Computed values

Within r²SCAN, ScHf2Ni4Ge2Si2 (Immm) is found to have a ρλ figure of merit along the worst transport axis of 31.2 ×10⁻¹⁶ Ω m².
Within r²SCAN, Ni8Pt6Cu (P-1) is found to have a Ni spin moment magnitude (with SOC) of 0.87 Bohr magnetons, a Pt spin moment magnitude (with SOC) of 0.35 Bohr magnetons and a total spin mag. moment incl. SO coupling of 8.47 μB per formula unit.
La3Mg2Co (Cmmm) was studied in r²SCAN, where its La 5d electron count per atom (filled states) equals 2.5, its occupied La 5d band center relative to the Fermi level equals -1.48 eV, its La 4f electron count per atom (filled states) equals 0.2, its occupied La 4f band center relative to the Fermi level equals -1.15 eV, its Co 3d electron count per atom (filled states) equals 7.9 and its occupied Co 3d band center relative to the Fermi level equals -1.70 eV.
Experimentally, InBO3 (R-3c) has a refractive index of 1.8488 (in the basal plane, minimum-deviation prism) and a refractive index of 1.7521 (along c, minimum-deviation prism). InBO3 (Pnma) was studied in r²SCAN shifted to the HSE06 gap, where its refractive index at 589 nm for light polarized along a equals 1.77, its RI at 589 nm (along b) equals 1.82 and its refractive index n in the crystallographic c direction at λ = 589 nm equals 1.80.
Cu4HfTe4 (I-42m) was studied in r²SCAN+rVV10 shifted to the HSE06 gap, where its n_o(589 nm) equals 3.55 and its refractive index n in the crystallographic c direction at λ = 589 nm equals 3.58.
Experiment gives Co2NbGa (Fm-3m) a volume of 13.17 Å³/atom (diffraction). Within r²SCAN, L21 Co2NbGa is found to have a volume per atom of 13.0 Å³/atom.
Within r²SCAN, K2Au3 (Immm) is found to have a density of states at the Fermi level of 0.20 per eV per atom.
ZnIn5 (P-6m2) was studied in r²SCAN, where its V_zz(Zn) equals -2.45 ×10²¹ V/m², its asymmetry parameter η of the Zn EFG tensor equals 0.00, its magnitude of C_Q(Zn) equals 7.23 MHz and its highest nuclear quadrupole resonance frequency of zinc equals 2.17 MHz.